Computed values

Q: What does vdW-DF-C09 give for the neutral Te_Se defect in Ge4SSeTe2 in Pm ((010) biaxial strain ε = -1.5% (indexed on the ordered crystal's axes), 32 atoms per cell, elemental reference states) (remark: doubtful: it includes the strain energy of another functional's geometry)?
A: The E_form is 0.57 eV.

Task: estimate the PBEsol+D3(BJ) result for a freestanding sheet of 1T-SnSSe (4-layer-thick film) (remark: doubtful: the gap is so narrow that the bands may be inverted).
Answer: CBM effective mass 0.33 m₀

Q: What does LDA give for the neutral v_Si defect (site 2 of 3) in V2Si3C5 in P3m1 (40-atom supercell)?
A: The density of states within about 0.4 eV of the Fermi energy is 0.447 states/eV per atom.

Task: estimate the PBEsol result for the Pt_Ni defect in 1T-nickel ditelluride (sublattice concentration 1/9) (remark: doubtful).
Answer: substitutional energy -0.29 eV

Task: estimate the PBEsol result for the (111) surface of bcc Fe in Im-3m (4.1 Å film).
Answer: density of states within about 0.2 eV of the Fermi energy 0.968 states/eV per atom, degree of spin polarisation around EF -54.09 % and max. atomic spin moment ms 3.086 Bohr magnetons

Q: What does r²SCAN give for a (10-11)-oriented film of LiNbO3 (lithium niobate) (thickness ~9 Å, S replacing the outermost O atoms)?
A: The electron affinity (EA) is 4.42 eV.

Task: estimate the MS2 result for potassium rubidium tungsten chloride (KRbWCl6) in F-43m (remark: doubtful: it includes the strain energy of another functional's geometry).
Answer: ΔH_mix relative to Rb2WCl6 (Fm-3m) and K2WCl6 (Fm-3m) 1.095 meV atom⁻¹

Q: What does PBE give for a freestanding sheet of GeMoO3 (remark: doubtful)?
A: The density of states within about 0.4 eV of the Fermi energy is 0.456 states/eV per atom.

Q: What does PBEsol give for LuF3 in P-3m1?
A: The calculated band-gap energy is 6.50 eV.

Q: What does PBE+D3(BJ) give for a sheet of In2SeS in R3m (1 layer) (remark: doubtful)?
A: The ionization potential (IP) is 6.31 eV.

Q: What does PBEsol give for the neutral V_N defect in MoN (molybdenum mononitride) in P63/mmc (nitrogen-rich, 32 atoms/cell)?
A: The E_form is 1.77 eV.

Q: What does rev-vdW-DF2 give for the B_C defect in rhombohedral graphite (carbon) (-0.75% (0001) epitaxial strain, dopant fraction 1/32)?
A: The unit cell dimension a is 2.447 Å, the lattice constant c is 9.873 Å, the ⟨d⟩ from the doped site to its 3 NNs is 1.471 Å and the volume change per atom is -0.304 %.

Task: estimate the PBEsol0 result for a freestanding sheet of aluminum gallium nitride (AlGa2N3) in Fmm2 (1L nanosheet).
Answer: calculated smallest valence-to-conduction band gap at the same k-point 4.580 eV
As measured, AlGa2N3 (alloy, P63mc) has a band gap of 4.09 eV (film, photoluminescence peak).

Q: What does PBEsol give for the (110) surface of intermetallic Pd2LiBi in P4/mmm (9.7-Å-thick slab)?
A: The average nearest-neighbour interatomic distance is 2.685 Å, the extent of the slab's atomic coordinates along the surface normal is 8.014 Å and the minimum distance between any two atoms is 2.630 Å.

Task: estimate the PBEsol result for the (110) surface of AlRhCo2 in Pmmm (8.4 Å film).
Answer: vacuum work function 4.91 eV

Q: What does PBEsol give for the (110) surface of 3C-SiC in F-43m (13.9 Å film, hydrogen-capped)?
A: The calculated band-gap energy is 1.54 eV.
Experimentally, bulk SiC (β, sphalerite, F-43m) has a band gap of 2.3 eV (298 K).

Task: estimate the PBE result for barium lead vanadium selenide (BaPbV2Se6) in P-6m2.
Answer: density of states within about 0.4 eV of the Fermi energy 0.682 states/eV per atom, degree of spin polarisation around EF 61.71 % and max. atomic spin moment ms 0.996 Bohr magnetons

Task: estimate the PET-OMat-S+D3(BJ) (machine-learned potential) result for Mg2Cd2HgSe5 in C2.
Answer: average volume per atom 27.6 Å³ per atom

Q: What does r²SCAN give for the neutral V_Pt defect in intermetallic YPtCu4 in F-43m (24-atom supercell)?
A: The density of states within about 0.4 eV of the Fermi energy is 0.449 states/eV per atom.

Task: estimate the r²SCAN result for the (001) surface of CoAl2 in I4/mmm (4.1 Å film).
Answer: vacuum work function 3.82 eV

Q: What does PBEsol give for the neutral B_i defect in ordered Ta0.5Nb0.5N in P-3m1 (32-atom supercell)?
A: The maximum atomic displacement in the host lattice is 1.507 Å.

Q: What does PET-OMat-S (machine-learned potential) give for Zn substituting for Sc in ScPO4 in I-4 (1 in 4)?
A: The substitutional energy is 7.24 eV.

Task: estimate the PBE+D3(BJ) result for a freestanding sheet of beta-gallium selenide (4-layer-thick film).
Answer: cleavage energy 0.30 J/m2

Task: estimate the PBE result for the neutral O_i defect in gallium aluminum nitride (GaAl5N6) in Cm (36 atoms per supercell, pure elements as reference).
Answer: E_form 1.55 eV